First-principles data

| Compound | Space group | Case | measured | Functional | Remark | Result |
|---|---|---|---|---|---|---|
| wurtzite AlSb | P63mc | - | AlSb (F-43m): Poisson's ratio 0.268 (isotropic average of measured elastic constants), Knoop hardness 400 kgf/mm², or 3.92 GPa, longitudinal speed of sound 4.91 km/s, transverse speed of sound 2.84 km/s | PBE+D3 | - | elastic constant C33 113.7 GPa; elastic constant C44 23.33 GPa; Poisson's ratio (Hill average) 0.268; Vickers hardness (empirical estimate) 4.407 GPa; longitudinal speed of sound in a polycrystal 4.693 km/s; transverse speed of sound in a polycrystal 2.642 km/s |
| Ga2PAs | F-43m | - | - | DFT (PBEsol) | - | formation energy -0.3 eV/atom |
| monoclinic NaN3 | - | at 6 GPa | - | DFT (PBEsol) | doubtful | hole mass (harmonic mean over directions) 2.294 m_e |
| Zn5CdS3Se3 | Cm, #8 | -1.5% biaxial strain in the (001) plane | - | Stillinger-Weber (force field) | - | energy relative to the unstrained cell 3.852 meV/atom; mean in-plane stress, positive in tension -1.905 GPa |
| ordered Sc0.5In0.5N | C2/m, #12 | -0.75% biaxial strain in the (001) plane | - | DFT (PBEsol) | - | hole mass (harmonic mean over directions) 0.554 m_e; energy relative to the unstrained cell 1.582 meV/atom; mean in-plane stress, positive in tension -2.885 GPa |
| Sb2O5 | P21/c | at 2.5 GPa | - | r2SCAN meta-GGA | - | longest distance from Sb to its first shell of neighbours 2.138 Å; change in volume -1.563 % |
| tetragonal CsO2 | I4/mmm, #139 | -3.6% biaxial strain in the (001) plane | - | r2SCAN meta-GGA | - | calculated band gap 0.0 eV |
| Ruddlesden-Popper Ba2SnO4 | I4/mmm | - | - | DFT (PBEsol) | - | lowest optical phonon at the zone centre (negative if imaginary) 86.31 cm⁻¹; mean electronic relative permittivity 4.373; long-wavelength refractive index (mean over directions) 2.091; birefringence (extraordinary less ordinary index) 0.039 |
| zinc-blende GaAs | F-43m | -3% biaxial strain in the (001) plane | unstrained GaAs (F-43m): electron mass 0.066 m_e (band edge) | r2SCAN meta-GGA | - | mean electron effective mass 0.06 m_e |
| Sn2SrCaO6 | P4/mmm, #123 | at 3 GPa | - | DFT (PBEsol) | - | lattice constant a 4.015 Å; lattice constant c 8.028 Å; density 5.916 g/cm³; mean distance to the nearest neighbour 2.169 Å; shortest distance from Sr to its first shell of neighbours 2.839 Å; longest distance from Sr to its first shell of neighbours 2.862 Å |
| GaSbSe3 | - | 2D sheet, on the lattice of InSbSe3 | - | DFT (PBEsol) | - | mean distance to the nearest neighbour 2.652 Å; height between the outermost atoms 6.359 Å; mean distance from the Ga site to its 6 nearest neighbours 2.717 Å |
| PdCl2 | Pnnm, #58 | - | - | DFT (PBEsol) | - | calculated band gap 0.6 eV |
| ordered MnS0.5Te0.5 | R3m, #160 | - | - | DFT (PBE) | - | density of states within about 0.2 eV of the Fermi level 0.533 states/eV per atom; mean Fermi velocity 1.783 10⁵ m/s; spin polarisation near the Fermi level -48.77 %; largest spin moment on one atom 4.346 μB |
| Ag3Li | P6_3/mmc, #194 | - | - | DFT (PBE) | doubtful | density of states within about 0.2 eV of the Fermi level 0.312 states/eV per atom |
| TiMoCN | Cm | -2.4% biaxial strain in the (001) plane | - | DFT (PBEsol) | - | volume 10 Å³/atom |
| VNbN2 | P4/mmm, #123 | - | - | DFT (PBE) | - | density of states within about 0.2 eV of the Fermi level 0.715 states/eV per atom; mean Fermi velocity 4.796 10⁵ m/s |